Simulation summary

Compound & Symmetry & System & Method & Remark & Result & experiment \\
\hline
PdCu$_{15}$ & P$\bar{6}$m2 & - & HSE & - & electronic DOS in a window of about ±0.4 eV centered on the Fermi energy 0.259 states/eV per atom & - \\
urea (CH$_{4}$N$_{2}$O) & P$\bar{4}$2$_{1}$m & - & GW (G₀W₀@HSE06) & - & computed lowest direct bandgap 8.406 eV & optical gap = 6.18 eV (optical data) \\
tetragonal scheelite bismuth vanadium tetraoxide & - & - & SevenNet-l3i5 (machine-learned potential) & - & atomic volume 13.2 Å^3/atom & BiVO4 (Pbcn): volume = 13.46 Å³/atom (diffraction) \\
K2Ti4O9 & C2/m & at 16 GPa & GGA-PBEsol & - & atomic volume 11.2 Å^3/atom & - \\
germanium antimonide & R3m & - & r²SCAN & - & electronic DOS in a window of about ±0.2 eV centered on the Fermi energy 0.069 states/eV per atom & - \\
VAu2 & P6/mmm & on the lattice of NbAu2 & MACE-MPA-0 (machine-learned potential) & - & elastic modulus C$_{11}$ 123.7 GPa; elastic modulus C$_{12}$ 135.2 GPa; elastic modulus C$_{13}$ 26.06 GPa; elastic modulus C$_{33}$ 179.9 GPa; elastic modulus C$_{44}$ 3.97 GPa & - \\
LiH$_{2}$I & P2$_{1}$/m & - & rev-vdW-DF2 & - & distance from hydrogen to the closest atom in its first coordination shell 0.766 Å; maximum distance from H to its first-shell neighbors 0.766 Å & - \\
Cs2PbZn2S4 & C2/m & +1.6% biaxial strain in the (001) plane, other dimensions held & HSE & - & onset energy of strong light absorption (abs. coeff. 10/μm) 3.714 eV; reflectance at 589 nm 17.02 %; real refractive index (589 nm) 2.405; extinction coefficient κ (λ = 589 nm) 0.000; real refractive index (193 nm) 1.774; extinction coefficient κ (λ = 193 nm) 1.408 & - \\
Co$_{5}$PdMn$_{2}$ & R3m & - & GGA-PBEsol & - & E$_{form}$ 0.08 eV atom⁻¹ & - \\
In$_{2}$Ga$_{5}$Bi$_{7}$ & R3m & - & MS0 & doubtful: it includes the strain energy of another functional's geometry & E$_{form}$ 0.02 eV atom⁻¹ & - \\
K$_{2}$BaTa$_{2}$O$_{7}$ & I4/mmm & - & DD-RSH-CAM & - & computed lowest direct bandgap 5.439 eV & - \\
Zr$_{5}$Cu$_{2}$Zn & I4/mmm & - & SCAN+rVV10 & - & computed energy gap 0.00 eV & - \\
TaGeW2Si2 & Amm2 & at 10 GPa & HSE & - & computed energy gap 0.00 eV & - \\
Mg$_{3}$S$_{2}$Se & R3m & - & r2SCAN0 & - & computed lowest direct bandgap 4.870 eV & - \\
HfPdAgAl & F$\bar{4}$3m & - & HSE & - & atomic volume 17.0 Å^3/atom & - \\
MgZnSe$_{2}$ & R3m & (10$\bar{1}$0) plane strained biaxially by +0.8% & GGA-PBEsol & - & electron effective mass m* 0.13 m₀ & - \\
DyNi2Pb & Fm-3m & - & TM & - & atomic volume 16.9 Å^3/atom & - \\
SbGaNAs & Pmm2 & - & MACE-MPA-0 (machine-learned potential) & doubtful: it relaxed to a cell whose proportions differ from the given one's by over 8% & lowest Γ-point phonon frequency excluding acoustic modes (imaginary reported as negative) -31.28 cm^-1 & - \\
Rh$_{5}$PtAl$_{6}$ & Cmmm & - & r²SCAN & - & unit cell dimension a 4.135 Å; length of lattice vector b 12.41 Å; cell parameter along the c axis 6.275 Å; mass density 8.986 g/cm^3; mean nearest-neighbor separation 2.579 Å & - \\
L21 Co$_{2}$FeAl & - & (110) plane strained biaxially by +1.6% & HSE & - & electronic DOS in a window of about ±0.2 eV centered on the Fermi energy 0.300 states/eV per atom; spin polarization ratio near the Fermi energy -8.21 %; largest local magnetic moment (spin contribution) 3.167 μ_B & CoFe0.5Al0.5 (Pm-3m): ordered moment = 2.68 μB (film, 10 nm, for Fe, 300 K, XMCD sum rules) \\
Hf$_{4}$InGaN$_{2}$ & P$\bar{6}$m2 & - & HSE & - & electronic DOS in a window of about ±0.2 eV centered on the Fermi energy 0.231 states/eV per atom & - \\
Hf2PtS2Se4 & Cm & +2% uniaxial strain along [001] & r2SCAN+D3(BJ) & doubtful & hole eff. mass (directional harmonic avg.) 0.422 m₀ & - \\
NbCoCu4 & F-43m & +3% biaxial strain in the (001) plane & r2SCAN+rVV10 & - & atomic volume 12.6 Å^3/atom & - \\
MoCo2Cu & I4/mmm & - & MACE-MPA-0 (machine-learned potential) & - & E$_{form}$ 0.08 eV atom⁻¹ & - \\